crystal, space group, case, lab value, method, remark, result
ordered Al₀.₅In₀.₅VO₄, No. 12, -, -, PET-OMAD-S+D3(BJ) (machine-learned potential), -, "lattice thermal conductivity (κxx + κyy + κzz)/3 at 300 K 10.58 W m-1 K-1; isotopically pure lattice thermal conductivity κ_pure at 300 K, averaged over x, y and z 10.59 W m-1 K-1"
Al₃AuFeMn, No. 139, -, -, PET-OMat-S (machine-learned potential), doubtful: it relaxed to a cell whose proportions differ from the given one's by over 8%, mean atomic volume 13.8 Å^3/atom
CsNaCd2P2, P-3m1, -, -, PET-OMat-S (machine-learned potential), -, "lattice thermal conductivity (κxx + κyy + κzz)/3 at 300 K 0.750 W m-1 K-1; lattice thermal conductivity perpendicular to the c axis at 300 K 0.930 W m-1 K-1; phonon thermal conductivity along the c-axis at 300 K 0.390 W m-1 K-1; isotopically pure lattice thermal conductivity κ_pure at 300 K, averaged over x, y and z 0.752 W m-1 K-1"
ZrCu2Ga, Fm-3m, -, -, optB88-vdW, -, average DOS within approximately ±0.2 eV of the Fermi level 0.307 states/eV per atom; Fermi velocity averaged over the Fermi surface 7.292 10⁵ m/s
CaYSbS, R3m, -, -, LDA, -, mean atomic volume 24.9 Å^3/atom
zinc sulfide, No. 160, +4.5% biaxial strain parallel to (0001), unstrained ZnS (F-43m): highest zone-centre phonon = 277 cm⁻¹ (Raman scattering at room temperature), r2SCAN, without LO-TO splitting, ω_max(Γ) 329 cm-1
Zn₂AlSbSO₅, No. 1, -, -, MACE-MPA-0+D3(BJ) (machine-learned potential), -, mean atomic volume 11.9 Å^3/atom
AlNi₄Pt₂Ge₅, No. 139, -, -, PET-OMat-S (machine-learned potential), -, mean atomic volume 14.0 Å^3/atom
ZrO2, Pca21, -, "ZrO2 (monoclinic, P21/c): smallest direct gap = 5.3 eV (electron energy loss spectroscopy)", DD-r2SCANH, -, calculated minimum direct band gap 6.308 eV
Ca2AuO2Cl, R-3m, -, -, PET-MAD-S 1.6 (machine-learned potential), -, "min. optical phonon freq. at Γ (imag. as negative) 74.02 cm-1; lattice thermal conductivity (κxx + κyy + κzz)/3 at 300 K 4.858 W m-1 K-1; lattice thermal conductivity perpendicular to the c axis at 300 K 5.574 W m-1 K-1; phonon thermal conductivity along the c-axis at 300 K 3.425 W m-1 K-1; isotopically pure lattice thermal conductivity κ_pure at 300 K, averaged over x, y and z 4.923 W m-1 K-1"
BaZnO2, P3121, -, -, LAK, -, calculated minimum direct band gap 2.972 eV
CuCeGe, No. 194, -0.8% biaxial strain parallel to (0001), -, AM05, -, calculated energy gap 0.00 eV
2H-SnS2, P-3m1, -, -, r2SCAN+D3(BJ), -, mean atomic volume 23.0 Å^3/atom
Mo₄NbZr, No. 164, -, -, PET-OMat-S (machine-learned potential), -, bulk modulus B0 197 GPa
SnRh₅, No. 65, -, -, PET-OMAD-S (machine-learned potential), -, ΔEf -0.18 eV per atom
Ga2Sb2S3Te3, R-3m, -, -, r2SCAN+D3(BJ), -, ΔEf -0.28 eV per atom